First-principles data

rhombohedral CsNaCl2 (space group #166) was studied in HSE06@PBE, where its calculated band gap equals 5.85 eV.
orthorhombic K4AgCl5 (space group #71) was studied in PET-OMat-S (machine-learned potential), where its mean atomic volume equals 30.0 A^3/atom.
HfW2Ti5C8 (space group C2/m) was studied in r2SCAN meta-GGA, where its smallest first-neighbour distance of carbon equals 2.139 angstrom and its maximum distance from C to its first-shell neighbors equals 2.241 angstrom.
Within r2SCAN meta-GGA, rhombohedral scandia (Sc2O3) (space group #167) is found to have an E − E(Pna21) of -57.83 meV/atom.
Experimentally, BaSi2 (P4332) has a = 6.715 Å. Experimentally, BaSi2 (orthorhombic BaSi2 type, Pnma) has a density of 3.54 g/cm³. BaSi2 (space group P4332) was studied in DFT (PBE), where its crystallographic density Dx equals 4.170 g/cm3, its mean nearest-neighbor separation equals 2.772 angstrom, its lattice parameter along the a axis equals 6.755 angstrom and its average Ba-site bond length (8 nearest neighbors) equals 3.406 angstrom.
In experiments on Sn (diamond cubic (alpha-Sn), Fd-3m), the highest zone-centre phonon is 198 cm⁻¹ (film, 300 K, Raman spectroscopy). Within PET-OMAD-S (machine-learned potential), α-tin (uniaxial strain ε = +0.8% along [001]) (remark: without LO-TO splitting) is found to have a maximum zone-center phonon frequency (no LO-TO splitting) of 184 1/cm.
Within DFT-LDA, monoclinic PtBrCl (space group #9) ((010) biaxial strain, ε = +0.5%) is found to have a hole effective mass (harmonic mean over directions) of 1.289 m_0.
rhombohedral Zr3Sn3N8 (space group #166) was studied in DFT (PBEsol), where its C33 equals 312.8 GPa, its C44 equals 64.97 GPa, its Poisson's ratio (Hill) equals 0.328, its longitudinal sound speed in the polycrystalline material equals 6.696 km s⁻¹, its transverse acoustic velocity vT in polycrystalline form equals 3.389 km s⁻¹ and its Debye temperature (elastic) equals 476.4 K.
ZrS3 (space group P21/m) was studied in DFT-LDA, where its mean atomic volume equals 19.5 A^3/atom.
Within DFT (PBE), tetragonal Ba5Ge3H (space group #140) is found to have a crystallographic density Dx of 4.940 g/cm3, a mean nearest-neighbor separation of 2.840 angstrom, a lattice parameter along the a axis of 8.546 angstrom, a c of 16.67 angstrom and an average Ba-site bond length (first coordination sphere) of 3.083 angstrom.
orthorhombic Ba3ZrTi2O9 (space group #25) (under 3 GPa pressure) was studied in r2SCAN+rVV10, where its average electron effective mass equals 0.82 m_0.
WMoS4 (space group P-6m2) (+4.5% biaxial strain in the (0001) plane) was studied in PET-OMAD-S+D3(BJ) (machine-learned potential), where its mean atomic volume equals 17.6 A^3/atom.
Experiment gives unstrained TiGa3 (D022, I4/mmm) a = 3.789, c = 8.734 Å. Within DFT (PBE), D022-TiGa3 (space group I4/mmm) (-3% uniaxial strain along [110]) is found to have a lattice parameter along the a axis of 3.749 angstrom, a c of 8.874 angstrom, a crystallographic density Dx of 6.848 g/cm3, a mean nearest-neighbor separation of 2.608 angstrom, a smallest first-neighbour distance of titanium of 2.608 angstrom and a maximum distance from Ti to its first-shell neighbors of 2.904 angstrom.
An isolated sheet of ZrSeTe was studied in HSE06 hybrid DFT (remark: doubtful: this k-mesh is coarse for a metal), where its ionization potential equals 5.17 eV.
1T-tin diselenide (space group #164) ((0001) biaxial strain, ε = +3%) was studied in r2SCAN+rVV10, where its softest optical mode frequency at q = 0 (negative if unstable) equals 125.1 1/cm.
Within WC, cubic cesium hexaiodostannate (Cs2SnI6) (space group #225) ((001) biaxial strain, ε = -1%) (remark: without LO-TO splitting) is found to have a maximum zone-center phonon frequency (no LO-TO splitting) of 164 1/cm.
AlCu (space group P4/nmm) was studied in DFT (PBE), where its density of states N(E) averaged over approximately EF ± 0.2 eV equals 0.261 states/eV per atom and its E − E(CsCl-type) equals 9.22 meV/atom.
Within HSE06@PBE, hexagonal Mg2ZnO3 (space group #187) is found to have a calculated band gap of 3.70 eV.
Zr2NbCN2 (space group Cm) (Cm order with 56% unlike pairs) was studied in DFT (PBEsol), where its density of states N(E) averaged over approximately EF ± 0.4 eV equals 0.454 states/eV per atom and its energy relative to the Pm ordering equals -6.514 meV/atom.
Within DFT (PBE), 211 MAX phase Ti2AlC (under 3 GPa pressure) is found to have a mean atomic volume of 13.7 A^3/atom.
hexagonal TiWN2 (space group #187) ((0001) biaxial strain, ε = +1%) was studied in rev-vdW-DF2, where its average electron speed at the Fermi level equals 2.589 10⁵ m/s.
MnCrAsCl (space group P3m1) (at 4 GPa) was studied in DFT (PBEsol), where its density of states N(E) averaged over approximately EF ± 0.2 eV equals 0.514 states/eV per atom, its average electron speed at the Fermi level equals 2.252 10⁵ m/s, its spin polarisation near the Fermi level equals -47.28 % and its highest spin magnetic moment among all atomic sites equals 3.480 Bohr magnetons.
Within DFT (PBE), cubic silver (Ag) (space group #229) (remark: doubtful) is found to have a density of states N(E) averaged over approximately EF ± 0.2 eV of 0.288 states/eV per atom and an energy relative to fcc of 38.95 meV/atom.
Experimentally, ZrO2 (P21/c) has a band gap of 5.3 eV. Within HSE06@PBE, anatase-type zirconium dioxide is found to have a calculated band gap of 5.86 eV.